DFT results

Formula; Space group; Case; Method; Remark; Formation energy from the elements [eV/atom]; measured
monoclinic PdSeO3; P2_1/m; -; LAK; doubtful: it includes the strain energy of another functional's geometry; -0.81; -
Sc2O3; C2/m; -; DFT (PBEsol); -; -3.56; Sc2O3 (Ia-3): formation enthalpy = -1908 kJ/mol (298 K, Kubaschewski thermochemical tables)
orthorhombic SiSn; Imm2; -; DFT (PBEsol); -; 0.15; -
hexagonal InGa3C3; P-6m2; -; PET-OMat-S (machine-learned potential); -; 0.65; -
GeHfO4; P21/m; -; DFT (PBE); doubtful: it includes the strain energy of another functional's geometry; -2.38; -
cubic Al4As3P; P-43m; -; DFT (PBEsol); -; -0.46; -
trigonal Pb3Ge2Si; P3m1; -; PW91; -; 0.31; -
monoclinic ScAlN2; C2/m; -; DFT (PBEsol); -; -1.60; -
rhombohedral ReSTe; R3m; -; PET-OMAD-S (machine-learned potential); doubtful: it includes the strain energy of another functional's geometry; -0.03; -
LuAlTa2O8; Immm; -; DFT (PBEsol); -; -3.09; -
monoclinic Zr2Nb3Si2N3; Cm; -; DFT (PBEsol); -; -1.03; -
tetragonal CsRbSnI4Br2; I-4m2; -; PET-OMAD-S (machine-learned potential); -; -1.15; -
trigonal CoSO; P3m1; -; PBE+D3(BJ); -; -0.53; -
monoclinic InGaSe2; Cm; ultrathin sheet, 1-layer; r2SCAN meta-GGA; doubtful: it includes the strain energy of another functional's geometry; -0.65; -
trigonal WSSe; P3m1; ultrathin sheet, 1-layer; PET-OMat-S+D3(BJ) (machine-learned potential); -; -0.65; -
cubic SnGe; F-43m; -; PW91; doubtful: it includes the strain energy of another functional's geometry; 0.03; -
monoclinic Ta4MoWC2N4; Cm; -; LAK; doubtful: it includes the strain energy of another functional's geometry; -0.70; -
tetragonal Ta2Se; P4/nmm; -; DFT (PBE); -; -0.44; -
rhombohedral InAlAsSb; R3m; -; PET-OMat-S (machine-learned potential); -; -0.22; -
orthorhombic In3N2As; Imm2; -; DFT (PBEsol); -; 0.04; -
β-InSe; P63/mmc; -; r2SCAN+D3(BJ); doubtful: it includes the strain energy of another functional's geometry; -0.66; InSe (phase not stated): formation enthalpy = -118 kJ/mol (powder, 298.15 K, uncertainty 13 kJ/mol, auxiliary data not documented, oxygen combustion calorimetry)
Ga2TeSe; -; ultrathin sheet; SevenNet-0 (machine-learned potential); -; -0.50; -
W2MoS3Se3; Cm; sheet, 1 layer; MACE-MPA-0+D3(BJ) (machine-learned potential); -; -0.68; -
tetragonal CoNiCu; I4mm; -; MACE-MPA-0 (machine-learned potential); -; 0.06; -